a calculation of effective masses (r2SCAN on HSE06's structure, without spin-orbit coupling) predicts that SrCaSn2O6 in Imm2 has an average effective mass of holes of 2.22 m_0, a conduction-band density of states effective mass of 0.37 m_0, a lightest principal electron mass of 0.32 m_0, a heaviest principal electron mass of 0.42 m_0, an energy of the next band above the CBM at the same k-point, relative to the CBM of 3.53 eV and a hole density-of-states effective mass of 4.84 m_0.
Experiment gives SnSe (Pnma) a hole mass of 0.35 m_e (photoemission). r2SCAN, averaged at 300 K predicts that SnSe (tin monoselenide) in Pmn2₁ has an average effective mass of holes of 0.31 m_0.
r2SCAN, averaged at 300 K predicts that Mg2Sn(CN2)N2 in P-3m1 has an average effective mass of holes of 1.27 m_0.
r2SCAN, averaged at 300 K gives SrTl₂S₂ in R3̄m an average effective mass of holes of 0.43 m_0.
r2SCAN+rVV10, averaged at 300 K gives cubic perovskite cesium tin trichloride an average effective mass of holes of 0.09 m_0.
a calculation of effective masses (r2SCAN on HSE06's structure, without spin-orbit coupling) predicts that CdRb₄SbCl₃ in Pmn2₁ has an average effective mass of holes of 0.29 m_0, a conduction-band density of states effective mass of 0.31 m_0, a lightest principal electron mass of 0.16 m_0, a heaviest principal electron mass of 0.73 m_0, an energy of the next band above the CBM at the same k-point, relative to the CBM of 0.53 eV and a hole density-of-states effective mass of 0.69 m_0.
a calculation of effective masses (r2SCAN on HSE06's structure, without spin-orbit coupling) gives GaSiS in R-3m an average effective mass of holes of 0.48 m_0, a conduction-band density of states effective mass of 0.27 m_0, a lightest principal electron mass of 0.21 m_0, a heaviest principal electron mass of 0.49 m_0, an energy of the next band above the CBM at the same k-point, relative to the CBM of 1.03 eV and a hole density-of-states effective mass of 1.75 m_0.
r2SCAN, averaged at 300 K predicts that NaSbS₂ (sodium antimony disulfide) in Cc has an average effective mass of holes of 0.66 m_0.
r2SCAN+rVV10, averaged at 300 K predicts that Sn₂Cs₂S₃ in I2₁3 has an average effective mass of holes of 0.48 m_0.
r2SCAN+rVV10, averaged at 300 K predicts that NaInO2 in R-3m has an average effective mass of holes of 2.96 m_0.
a calculation of effective masses (r2SCAN on HSE06's structure, without spin-orbit coupling) gives ZnKP in P6₃/mmc an average effective mass of holes of 0.46 m_0, a conduction-band density of states effective mass of 0.19 m_0, a lightest principal electron mass of 0.17 m_0, a heaviest principal electron mass of 0.30 m_0, an energy of the next band above the CBM at the same k-point, relative to the CBM of 0.79 eV and a hole density-of-states effective mass of 1.30 m_0.
a calculation of effective masses (r2SCAN on HSE06+D3's structure, without spin-orbit coupling) predicts that LaTeCl in P4/nmm has an average effective mass of holes of 0.91 m_0, a conduction-band density of states effective mass of 0.45 m_0, a lightest principal electron mass of 0.34 m_0, a heaviest principal electron mass of 0.84 m_0, an energy of the next band above the CBM at the same k-point, relative to the CBM of 1.28 eV and a hole density-of-states effective mass of 1.11 m_0.